{"compound": "CoPtNi2Si4", "space_group": "Pm", "system": "+1% biaxial strain in the (001) plane", "method": "SevenNet-l3i5 (machine-learned potential)", "atomic volume [Å^3/atom]": 12.9}
{"compound": "MnGa2SnO6", "space_group": "P-6m2", "method": "SevenNet-0 (machine-learned potential)", "atomic volume [Å^3/atom]": 12.3}
{"compound": "SnSi7C8", "space_group": "Cm", "system": "at 6 GPa", "method": "PBEsol", "atomic volume [Å^3/atom]": 10.7}
{"compound": "Sn2ScTaO6", "space_group": "Fm-3m", "method": "LAK", "atomic volume [Å^3/atom]": 13.7}
{"compound": "β-diantimony tetroxide", "space_group": "C2/c", "method": "PBEsol", "atomic volume [Å^3/atom]": 12.8, "experiment": "volume 12.66 Å³/atom (diffraction)"}
{"compound": "IrNi", "space_group": "R-3m", "method": "PBE", "atomic volume [Å^3/atom]": 12.9}
{"compound": "h-boron nitride", "space_group": "P63/mmc", "system": "relaxed from P63/mmc", "method": "rev-vdW-DF2", "atomic volume [Å^3/atom]": 8.9, "experiment": "volume 9.04 Å³/atom (diffraction)"}
{"compound": "rock-salt tantalum monocarbide", "system": "-1.5% axial strain in the [001] direction", "method": "PET-MAD-S 1.6 (machine-learned potential)", "atomic volume [Å^3/atom]": 11.0, "experiment": "unstrained TaC (Fm-3m): volume 11.04 Å³/atom (diffraction)"}
{"compound": "laitakarite (Bi4Se3)", "system": "+1.6% biaxial strain parallel to (0001)", "method": "GFN1-xTB (tight binding)", "atomic volume [Å^3/atom]": 27.6, "experiment": "unstrained Bi4Se3 (R-3m): volume 30.08 Å³/atom (diffraction)"}
{"compound": "Cu3Au-type NiPt3", "method": "MEAM (force field)", "atomic volume [Å^3/atom]": 14.1}
{"compound": "Hf3CN2", "space_group": "C2/m", "system": "-3% biaxial strain parallel to (001)", "method": "PET-MAD-S 1.6 (machine-learned potential)", "atomic volume [Å^3/atom]": 11.4}
{"compound": "LiCuTa2O6", "space_group": "R32", "method": "PBE", "atomic volume [Å^3/atom]": 11.1}